Si$_{6}$TaW$_{2}$ (C2/m, No. 12) by r2SCAN => cell volume per atom 13.8 Å3/atom
FeO$_{8}$ScTa$_{2}$ (Imm2, No. 44) by PBE => cell volume per atom 11.8 Å3/atom
Co$_{2}$GeV (Fm$\bar{3}$m, No. 225) by PBE => cell volume per atom 12.1 Å3/atom
CoPdSi$_{2}$ (P2$_{1}$/m, No. 11) by MACE-MPA-0 (machine-learned potential) => cell volume per atom 13.1 Å3/atom
STeZn$_{2}$ (P3m1, No. 156) by LDA => cell volume per atom 23.2 Å3/atom
GeN$_{4}$Si$_{2}$ (P2$_{1}$/m, No. 11) by PBEsol => cell volume per atom 11.2 Å3/atom
AlN (aluminum nitride) (P6$_{3}$/mmc, No. 194) by PBE+D3(BJ) => cell volume per atom 8.4 Å3/atom [observed: AlN (P63mc): volume 10.43 Å³/atom (diffraction)]
GeO$_{8}$Si$_{2}$Sn (Imm2, No. 44), +2% (010) biaxial strain by rigid-ion Morse (force field) => cell volume per atom 9.8 Å3/atom
NbHfY₂O₇ (Cm) by r2SCAN => cell volume per atom 13.5 Å3/atom
Ge$_{5}$Sn$_{3}$ (P3m1, No. 156), +1% (0001) biaxial strain by vdW-DF-cx => cell volume per atom 28.2 Å3/atom
Hg2TeS (Fmmm), at 4 GPa by PBEsol => cell volume per atom 23.0 Å3/atom
spinel CuRh4FeS8 (F-43m) by PBEsol => cell volume per atom 16.3 Å3/atom
PtS$_{6}$SnTa (P3m1, No. 156), pressurized to 1 GPa by LDA => cell volume per atom 18.7 Å3/atom
BIn$_{3}$N$_{6}$Y$_{2}$ (Pmm2, No. 25), pressurized to 4 GPa by PET-OMAD-S (machine-learned potential) => cell volume per atom 12.3 Å3/atom
Co$_{12}$GdP$_{7}$Tm (P$\bar{6}$, No. 174) by PBE+U => cell volume per atom 12.0 Å3/atom
AlAsGa$_{3}$P$_{3}$ (R3m, No. 160) by PET-OMat-S+D3(BJ) (machine-learned potential) => cell volume per atom 20.8 Å3/atom